Simulation summary

Calculations on Ba2EuNbO6 [I4/m] with r2SCAN meta-GGA (remark: the magnetic order is undecided) yield a max. atomic moment of 5.92 μB, a magnetization of 0.45 T and an energy of the lowest non-ferromagnetic order relative to the ferromagnetic state of 1 meV per magnetic atom.

Calculations on LuCo₂ [P6₃/mmc, no. 194] with r²SCAN with spin-orbit coupling in second variation yield a r2SCAN m_orb at the site with the largest local moment of 0.093 μB.

With r2SCAN meta-GGA, we obtain for La2Ni14Si3 [R32] a magnetization M of 0.00 μ_B/atom.

With HSEsol, we obtain for MgO2 [Pa-3] a calculated E_g of 6.60 eV. As measured, MgO2 (Pa-3) has an optical gap of 4.41 eV (nanostructure, UV-Vis absorption).

With r²SCAN+rVV10, we obtain for KMnHS [Cc, no. 9] an atomic volume of 20.1 Å³ per atom.

Calculations on KTlPb₂S₃ [C2/m, no. 12] with r²SCAN+rVV10 yield a ΔH_f of -0.72 eV/atom.

Calculations on calcium manganese pyrophosphate [P-1, no. 2] with r²SCAN+U yield a max. atomic moment of 4.30 μB, a magnetization of 0.00 T and an energy of the lowest non-ferromagnetic order relative to the ferromagnetic state of -2 meV per magnetic atom.

Calculations on TaW₂BP₂ [Amm2, no. 38] with DFT (PBE) yield a ΔH_f of -0.52 eV/atom.

Calculations on BaRh₃Pb₂ [P6/mmm, no. 191] with r2SCAN meta-GGA yield an energy above the lowest-energy combination of other phases of 36 meV atom⁻¹.

Calculations on Na₂Mg(N₃)₄ [P2/m, no. 10] with r2SCAN meta-GGA yield a ΔH_f of -0.04 eV/atom.

Calculations on BaHfSe₃ [R-3c, no. 167] with r²SCAN+rVV10 yield a density ρ of 6.61 g/cm^3 and a crystal binding energy relative to isolated atoms of 5.30 eV/atom.

With r2SCAN meta-GGA, we obtain for LiCr₃O₈ [R3, no. 146] an atomic volume of 12.4 Å³ per atom.

Calculations on NaAlTe₂ [I4/mcm, no. 140] with DFT (PBE) yield a density ρ of 4.27 g/cm^3, an energy above the lowest-energy combination of other phases of 11 meV atom⁻¹ and a crystal binding energy relative to isolated atoms of 3.01 eV/atom.

Calculations on NaV₂Cl₆ [R3, no. 146] with r²SCAN+U yield a calculated E_g of 0.38 eV.

Calculations on RbKLaSbO₅ [P4/nmm, no. 129] with r2SCAN meta-GGA yield a density ρ of 4.86 g/cm^3 and a crystal binding energy relative to isolated atoms of 4.79 eV/atom.

With r2SCAN meta-GGA, we obtain for KRuO3 [Cmcm] a max. atomic moment of 1.23 μB, a magnetization of 0.00 T and an energy of the lowest non-ferromagnetic order relative to the ferromagnetic state of -156 meV per magnetic atom.

With rev-vdW-DF2, we obtain for La₂CBr₂ [P-3m1, no. 164] a ΔH_f of -1.21 eV/atom.

With r²SCAN+U, we obtain for Pb₂ZrVO₆ [I4mm, no. 107] a calculated lowest direct bandgap of 1.82 eV.

Calculations on Ag₇O₆ [R-3m, no. 166] with r2SCAN meta-GGA yield a magnetization M of 0.00 μ_B/atom.

Calculations on Cr2O3 [R-3c] with r²SCAN+U+rVV10 yield a density ρ of 5.24 g/cm^3 and an energy above the lowest-energy combination of other phases of -178 meV atom⁻¹. In experiments on it, the density is 5.21 g/cm³ (eskolaite, 298 K).

Calculations on WReB4 [P-6m2] with DFT (PBE) yield an atomic volume of 9.4 Å³ per atom.

With r²SCAN+rVV10, we obtain for KTl₂O₂F₃ [R-3m, no. 166] an atomic volume of 17.5 Å³ per atom.

With DFT (PBE), we obtain for LiSrN3 [C2/m] a density ρ of 3.38 g/cm^3, an energy above the lowest-energy combination of other phases of 30 meV atom⁻¹, a crystal binding energy relative to isolated atoms of 4.17 eV/atom and a D(E_F) of 0.51 per eV per atom.

With r2SCAN meta-GGA, we obtain for Na₂Fe(SO₄)₂ [C2/c, no. 15] a magnetization M of 0.00 μ_B/atom.